Crystal  Symmetry  System  Theory  Remark  Result  lab value
Sn3SSe5  No. 146  shear strain of +1.2% between the [1-100] and [11-20] directions  GW (G0W0 from HSE06)  -  calculated smallest direct gap 1.760 eV  unstrained Sn3SSe5 (alloy, P-3m1): optical gap 1.41 eV (300 K, piezoreflectance)
CaC2-type BaO2  -  -  GLLB-SC  -  calculated smallest direct gap 5.365 eV  -
Mg3ZnO4  Pm-3m  at 5 GPa  LDA  -  calculated smallest direct gap 3.890 eV  -
GaAlAsSb  Pmc21  -  HSE06  -  calculated smallest direct gap 0.866 eV  -
WTa2S2Se4  Cm  -  rVV10  doubtful: the gap is so narrow that the bands may be crossed or inverted  calculated smallest direct gap 0.220 eV  -
AcKSe2  No. 166  ε_biax = -3% in the (0001) plane, all other strains zero  HSE06  -  calculated smallest direct gap 3.376 eV  -
Bi4As2Se3S  Cm  -  HISS  -  calculated smallest direct gap 0.851 eV  -
Y4S2TeSeH4  No. 12  with the lattice vectors of La4S2TeSeH4  DD-r2SCANH  -  calculated smallest direct gap 2.872 eV  -
TeO3  R-3c  -3% biaxial strain in the (0001) plane, other dimensions held  HSE06  -  calculated smallest direct gap 3.435 eV; energy relative to the unstrained cell 15.71 meV/atom; mean in-plane stress, positive in tension -7.311 GPa  -
Cs2AgBiCl6 double perovskite  -  -  r²SCAN  -  calculated smallest direct gap 3.169 eV  -
Al2BP3  P3m1  -  evGW0@r2SCAN  -  calculated smallest direct gap 2.361 eV  -
FeSi-type RuSi  P213  -3% uniaxial strain along [001]  HISS  -  calculated smallest direct gap 1.121 eV; energy relative to the unstrained cell 10.56 meV/atom; uniaxial stress, positive in tension -9.278 GPa  unstrained RuSi (P213): band gap 0.26 eV (electrical transport)
CsPbBr3  No. 63  +3.6% (010) biaxial strain  LDA (VWN)  -  calculated smallest direct gap 2.545 eV  -
InAl3AsSb3  Cm  at 2 GPa  PBEsol+D3(BJ)  -  calculated smallest direct gap 0.430 eV  -
Ba2PdH4  I4/mmm  on the lattice of Ca2PdH4  GGA-PBEsol  -  calculated smallest direct gap 1.379 eV  -
MgCu2In2S5  Cm  -  r2SCAN+D4  -  calculated smallest direct gap 0.464 eV  -
BaTiF6  No. 166  +2.4% axial strain in the [11-20] direction  B3PW91  -  calculated smallest direct gap 6.974 eV  -
Cs2CdCl3I  No. 107  with the lattice vectors of Cs2PbCl3I  HISS+SOC  -  calculated smallest direct gap 4.077 eV  -
stishovite (SiO2)  -  -  rev-vdW-DF2  -  calculated smallest direct gap 5.281 eV  optical gap 8.75 eV (single crystal, 290 K, optical absorption threshold)
Mg2HgZn2Se5  No. 119  -  HISS+SOC  -  calculated smallest direct gap 2.148 eV  -
Rb2Zn2OSe2  No. 12  -1% axial strain in the [100] direction  LDA  -  calculated smallest direct gap 1.908 eV  -
ScAlN2  I41/amd  +0.75% biaxial strain in the (001) plane  GLLB-SC  -  calculated smallest direct gap 2.674 eV  -
NaSbSe2  No. 166  -0.75% (11-20) biaxial strain  MS0  -  calculated smallest direct gap 1.095 eV  unstrained NaSbSe2 (Fm-3m): band gap 1.3 eV (298 K, approximate)
As4O2S2TeSe  No. 8  -  optB86b-vdW  -  calculated smallest direct gap 1.027 eV  -